Simulation summary

Mg2CdZnO4 (I4/mmm) | PBE+D3 | conduction-band effective mass: 0.22 m₀
RbOH (P21/m), -0.8% biaxial strain in the (001) plane | PET-OMAD-S (machine-learned potential) | strain energy Es: 0.370 meV/atom | mean biaxial stress (tension positive): -0.449 GPa
hexagonal CoMnSc12Te4 (P-62m, #189), pressurized to 4 GPa | PBEsol | average volume per atom: 20 Å³ per atom
orthorhombic CHfN3Ti3 (Amm2, #38) | PBE | density of states N(E) averaged over approximately EF ± 0.2 eV: 0.341 states/eV per atom
LaN (P63mc), on the lattice of AcN | PBEsol | calculated band-gap energy: 1.1 eV
cubic gallium phosphide (F-43m, #216), lattice parameters set to GaAs values | r2SCAN | calculated minimum vertical band gap: 1.339 eV [experiment: unstrained GaP (F-43m): smallest direct gap = 2.78 eV (298 K, at zone centre)]
tetragonal GeO4Sn (I41md, #109), (001) in-plane biaxial strain of +3%, no out-of-plane cell relaxation | PBEsol | average nearest-neighbor distance ⟨dNN⟩: 1.931 angstrom | shortest Sn nearest-neighbour distance: 2.064 angstrom | largest Sn–ligand distance in the first coordination shell: 2.097 angstrom
monoclinic AgCoSb4 (P21/c, #14) | PBE | ρ: 7.814 g/cm³ | average nearest-neighbor distance ⟨dNN⟩: 2.558 angstrom | lattice parameter a: 6.615 angstrom | b-axis length: 6.569 angstrom | c-axis lattice parameter: 6.397 angstrom | lattice angle β of the conventional cell: 91.53 deg
orthorhombic AuIn8Pd (C222, #21) | PET-OMAD-S (machine-learned potential) (remark: without LO-TO splitting) | highest Γ-point phonon frequency: 162 cm-1
LiH2OCl (Cmcm), +1.5% biaxial strain in the (100) plane | WC | average volume per atom: 11 Å³ per atom [experiment: unstrained LiH2OCl (Cmcm): volume = 11.26 Å³/atom (173 K, diffraction)]
bismuth selenide, two-dimensional structure | LAK | VBM depth below vacuum: 6.3 eV
rhombohedral Ni2S3Sb2Se3 (R3, #146) | LDA (remark: doubtful: it includes the strain energy of another functional's geometry) | heat of formation: -0.2 eV/atom
phenacite-type germanium nitride, biaxially strained by +1% in the (0001) plane | MACE-MPA-0+D3(BJ) (machine-learned potential) | strain energy Es: 2.636 meV/atom | mean biaxial stress (tension positive): 3.358 GPa
cubic manganese gallium nitride (Pm-3m, #221), biaxially strained by +1.6% in the (001) plane | PBEsol | density of states N(E) averaged over approximately EF ± 0.2 eV: 0.701 states/eV per atom | spin polarization around the Fermi energy: -29.03 % | maximum local spin moment: 1.047 μ_B | strain energy Es: 9.015 meV/atom | mean biaxial stress (tension positive): 8.533 GPa [experiment: unstrained Mn3GaN (cubic, Pm-3m): ordered moment = 2.34 μB (for Mn, 4.2 K)]
cubic AlBLa3 (Pm-3m, #221) | PET-OMat-S (machine-learned potential) | lowest optical-branch frequency at the BZ center (negative for an imaginary mode): -46.52 cm-1
alpha-gallium oxide (R-3c, #167) | LDA | calculated minimum vertical band gap: 3.029 eV [experiment: smallest direct gap = 5.3 eV (α (corundum))]